Simulation summary

With DFT (r2SCAN), we obtain for YFe2Si3 [No. 164] a maximum atomic magnetic moment μ_max of 0.68 Bohr magnetons, a saturation magnetization of 0.00 T, an absolute spin polarisation at the Fermi level of 0.00 % and an energy of the lowest non-ferromagnetic order relative to the ferromagnetic state of -19 meV per magnetic atom.

Calculations on CuMgZnAlS4 [I-4] with DFT (r2SCAN) yield a volumetric mass density of 3.25 g/cc, a decomposition energy (negative if stable) of 17 meV/atom and an energy of cohesion of 3.94 eV atom⁻¹.

Calculations on Hg3ZnF4 [R-3] with r²SCAN+rVV10 yield an E_f of -1.49 eV atom⁻¹.

Calculations on WCoSi [No. 40] (slab: large) with DFT (r2SCAN) yield an adsorption energy E_ads of H at the r2SCAN level of -0.89 eV, an adsorption energy E_ads of N at the r2SCAN level of -1.81 eV and a hydrogen adsorption energy minus nitrogen adsorption energy with the r2SCAN meta-GGA functional of 0.92 eV.

Calculations on magnesium tin nitride [No. 156] with r²SCAN+rVV10 yield an E_f of -0.43 eV atom⁻¹.

Calculations on the (01-12) surface plane of Al6Ge5 [No. 167] with DFT (r2SCAN) yield an IP of 4.64 eV.

Calculations on strontium oxide [No. 160] with DFT (r2SCAN) yield an E_f of -2.95 eV atom⁻¹. Measurements on SrO (Fm-3m) find a formation enthalpy of -592 kJ/mol (298 K, Kubaschewski thermochemical tables).

Calculations on Zr2OsPd2Hg2 [No. 139] with DFT (r2SCAN) yield a net magnetic moment μ of 0.00 Bohr magnetons per atom.

Calculations on Na2Sr2(O2)3 [No. 199] with DFT (r2SCAN) yield an E_f of -1.67 eV atom⁻¹.

With RPA on RPBE's orbitals, for r²SCAN's lowest face, we obtain for Lu2RuAl [P4/mmm] a surface formation energy calculated within the random-phase approximation (RPA) of 1.37 J m-2.

With DFT (r2SCAN), we obtain for Mg8Zn3GaSe12 [Cm] an E_f of -1.19 eV atom⁻¹.

With DFT (r2SCAN), we obtain for molybdenum digermanide [No. 70] an atomic volume of 15.0 A^3/atom. In the lab, MoGe2 (Pnma) shows a volume of 15.65 Å³/atom (diffraction).

Calculations on Rb6Ta5V5O28 [No. 6] with hybrid DFT (HSE06) yield a calculated VBM–CBM gap of 3.27 eV.

With RPBE, we obtain for the (10-10) surface of LiThCu4 [P63mc] an Ead of C using RPBE of 2.53 eV.

Calculations on CuPt-ordered GaAs0.5P0.5 with hybrid DFT (HSE06) yield a calculated smallest direct gap of 1.81 eV, a calculated band-gap energy (incl. SOC) of 1.71 eV, a volumetric mass density of 4.71 g/cc and a decomposition energy (negative if stable) of 11 meV/atom. In the lab, GaAs0.5P0.5 (alloy, F-43m) shows a band gap of 2.0 eV (300 K). In the lab, GaAs0.5P0.5 (alloy, F-43m) shows a smallest direct gap of 2.04 eV (polycrystal, 1e+17 carriers per cm³, 300 K, electroreflectance).

Calculations on BaTeI [No. 71] with r²SCAN+rVV10 yield an E_f of -1.75 eV atom⁻¹.

Calculations on In2Se2S [I41md] with DD-r²SCANH with spin-orbit coupling yield a DD-r²SCANH Eg(min. direct) − Eg(fundamental) of 0.00 eV.

With DFT (r2SCAN), we obtain for Ba5Cr2O7 [No. 71] an E_f of -2.59 eV atom⁻¹.

With r²SCAN+rVV10, we obtain for Li2Bi4I [No. 166] a calculated VBM–CBM gap of 0.00 eV.

With r²SCAN+rVV10, we obtain for the (100) surface plane of BaSrC3 [No. 8] (remark: may be polar) a surface energy per unit area of 0.75 J m-2.

Calculations on the (0001) surface plane of Zr3Mo2N6 [No. 187] with PET-MAD yield an adsorption energy of intact H2O from a machine-learned potential, with geometries optimized by the same potential of -0.36 eV.

With the study of a defect (r²SCAN, against HSE06's band edges), we obtain for Ni on Cu's site in Cu3TaTeS3 [R3m] a defect formation energy E_f (EF at midgap, most favorable chemical potentials) of 0.60 eV.

Calculations on HfS2 [Fd-3m] with r²SCAN+D4 yield a surface V_S formation energy of 2.62 eV.

With DFT (r2SCAN), we obtain for Na3Sc7Zr3S15 [No. 8] an atomic volume of 21.0 A^3/atom.

With r²SCAN+rVV10, we obtain for Cu4Hf7S16 [No. 166] a volumetric mass density of 6.09 g/cc, a decomposition energy (negative if stable) of 8 meV/atom and an energy of cohesion of 5.64 eV atom⁻¹.

With r²SCAN+U, we obtain for YMoO3 [No. 62] a volumetric mass density of 6.25 g/cc and a decomposition energy (negative if stable) of -22 meV/atom.

With DFT (r2SCAN), we obtain for Li2Sr2Mg2SiTe3 [No. 6] a volumetric mass density of 3.75 g/cc, a decomposition energy (negative if stable) of 109 meV/atom and an energy of cohesion of 3.29 eV atom⁻¹.

With DFT (r2SCAN), we obtain for a neutral missing Zn atom (VZn) in LaZn3Al2 [No. 65] a change in total supercell magnetisation on introducing a vacancy of 0.00 Bohr magnetons.

With DFT (r2SCAN), we obtain for the (111) surface of CsBaLa32As30 [P422] (remark: perhaps lowered by a distortion) a surface energy per unit area of 0.72 J m-2.

With DFT (r2SCAN), we obtain for MgNiPt4Zn4 [No. 83] a shear modulus of 69 GPa and an elastic modulus (E) of 182 GPa.

Calculations on CuMg31Ti7NbN32 [No. 1] with r²SCANh yield a volumetric mass density of 3.29 g/cc.

Calculations on the (111) surface plane of Hf2PdN [No. 129] with DFT (r2SCAN) yield a surface energy per unit area of 1.64 J m-2.